Simulation summary

Measurements on Co (Im-3m) find a saturation moment per atom of 1.41 μB (bcc). At the revPBE level, bcc Co shows a magnetic moment of 1.8 Bohr magnetons per atom.
According to BLYP, HfVS4 (space group I-4m2) (at 5 GPa) has a magnetic moment of 0.1 Bohr magnetons per atom.
According to PBE, Fe2CoPdNi4 (space group C2/m, no. 12) (-1.5% uniaxial deformation along [010]) has a magnetic moment of 1.3 Bohr magnetons per atom.
According to PBE, MgMnGe2N4 (space group Cm, no. 8) (remark: not the ground state) has a magnetic moment of 0.6 Bohr magnetons per atom.
At the PBE level, ReSTe (space group P-6m2, no. 187) shows a magnetic moment of 0.1 Bohr magnetons per atom.
According to LDA, TiTaO4 (space group Cmmm) (+1% biaxial strain in the (100) plane) has a magnetic moment of 0.1 Bohr magnetons per atom.
Experimentally, unstrained FeCr2S4 (spinel, Fd-3m) has a saturation moment per atom of 0.227 μB. According to PBEsol, daubréelite (FeCr2S4) (biaxially strained by -1.5% in the (001) plane) (remark: not the ground state) has a magnetic moment of 1.4 Bohr magnetons per atom.
At the optB86b-vdW level, FePtPdNi (space group Pmmm, no. 47) (-1% uniaxial deformation along [001]) shows a magnetic moment of 1.2 Bohr magnetons per atom.
As measured, MnSb (P63/mmc) at ambient pressure has a net moment of 1.8 μB/atom. At the PW91 level, MnSb (space group P6_3/mmc, no. 194) (pressurized to 7.5 GPa) shows a magnetic moment of 1.0 Bohr magnetons per atom.
According to PBE+U, CoVO2F4 (space group P3_1, no. 144) has a magnetic moment of 0.2 Bohr magnetons per atom.
According to PBE+U, Ba2FeB2O6 (space group P21/c) has a magnetic moment of 0.4 Bohr magnetons per atom.
As measured, unstrained CaIrO3 (Cmcm) has a saturation moment per atom of 0.008 μB (polycrystal, 5 K, SQUID magnetometry). At the PBE level, CaIrO3 (space group Cmcm) (+0.5% biaxial strain in the (001) plane) shows a magnetic moment of 0.2 Bohr magnetons per atom.
Experimentally, CrTe1.6 (alloy, C2/m) has a saturation moment per atom of 0.9231 μB (saturation magnetization). At the LAK level, Cr5Te8 (space group P-3m1) shows a magnetic moment of 1.1 Bohr magnetons per atom.
According to PBE, TiTa2NbO8 (space group Cmmm, no. 65) has a magnetic moment of 0.1 Bohr magnetons per atom.
According to r²SCAN, Rb2K2Mn3O6 (space group C2/m, no. 12) has a magnetic moment of 0.8 Bohr magnetons per atom.
According to LDA+U, La2AlFeO6 (space group P4/mmm, no. 123) has a magnetic moment of 0.5 Bohr magnetons per atom.
At the PBE+U level, EuCu3Si7 (space group R-3c, no. 167) shows a magnetic moment of 0.6 Bohr magnetons per atom.
According to PBE, SrPbDySbO6 (space group F-43m, no. 216) (lattice parameters set to SrBaDySbO6 values) has a magnetic moment of 0.5 Bohr magnetons per atom.
According to LDA, TiVO4 (space group Pmn2_1, no. 31) (strained +2.25% in shear between [001] and [100]) has a magnetic moment of 0.2 Bohr magnetons per atom.
Measurements on MnSe2 (P-3m1) find a saturation moment per atom of 1.3 μB (monolayer, film, approximate, MBE-grown on GaSe-seeded GaAs). According to SCAN, MnSe2 (space group Pa-3, no. 205) has a magnetic moment of 1.0 Bohr magnetons per atom.
According to PBE+U, AgVAs2O7 (space group P-1, no. 2) has a magnetic moment of 0.2 Bohr magnetons per atom.
According to PBE+U, Gd2Ni12P7 (space group P-6, no. 174) has a magnetic moment of 0.0 Bohr magnetons per atom.
According to r²SCAN, InFePBr (space group P4mm, no. 99) has a magnetic moment of 0.7 Bohr magnetons per atom.
According to PBE+D4+U, Pr3CdC (space group Pm-3m, no. 221) has a magnetic moment of 1.4 Bohr magnetons per atom.